DFT results

orthorhombic CuBiO2 (space group #28) | B3PW91 | theoretical minimum vertical band gap: 2.279 eV
C7H6As2 (space group P21) | DSH | theoretical minimum vertical band gap: 3.620 eV
rhombohedral Ba2MgB2O6 (space group #166) | WC | theoretical minimum vertical band gap: 4.724 eV
tetragonal SiS2 | PBEsol | theoretical minimum vertical band gap: 3.006 eV
hexagonal TlCuSe (space group #194), in the KCuSe lattice | HSE06 | theoretical minimum vertical band gap: 0.853 eV | median optical transition energy E_med: 3.855 eV
monoclinic C5H4Br2OS2 (space group #15), pressurized to 3 GPa | vdW-DF-cx | theoretical minimum vertical band gap: 2.171 eV
tetragonal Ag2ZnSiS4 (space group #82), biaxially strained by -4.5% in the (001) plane | r²SCAN | theoretical minimum vertical band gap: 2.291 eV; vs lab value: unstrained Ag2ZnSiS4 (Pc): optical gap = 3.28 eV (at an unstated temperature, by diffuse reflectance spectroscopy)
orthorhombic CrRuP (space group #62), biaxially strained by +1.6% in the (001) plane | HSE06 | theoretical minimum vertical band gap: 0.416 eV | largest on-site spin moment: 3.368 Bohr magnetons
trigonal MgCd2ZnTe4 (space group #156) | HSE06 | theoretical minimum vertical band gap: 1.872 eV
rhombohedral Ir4Sb4TeS3 (space group #146) | LDA | theoretical minimum vertical band gap: 1.302 eV
orthorhombic Cs2TlBr3 (space group #71) | LDA | theoretical minimum vertical band gap: 3.539 eV
MgGeO2 (space group I4mm) | HSE06+D3(BJ) | theoretical minimum vertical band gap: 2.969 eV
orthorhombic Zn2Cd2S2SeTe (space group #38) | r²SCAN | theoretical minimum vertical band gap: 1.086 eV
monoclinic C2As2F12N2Te4 (space group #14), pressurized to 4 GPa | HISS | theoretical minimum vertical band gap: 2.005 eV
orthorhombic S (space group #58), biaxially strained by -3% in the (001) plane | GW (G₀W₀@r2SCAN) | theoretical minimum vertical band gap: 3.589 eV
rhombohedral ZnGeO3 (space group #155) | HSEsol | theoretical minimum vertical band gap: 4.036 eV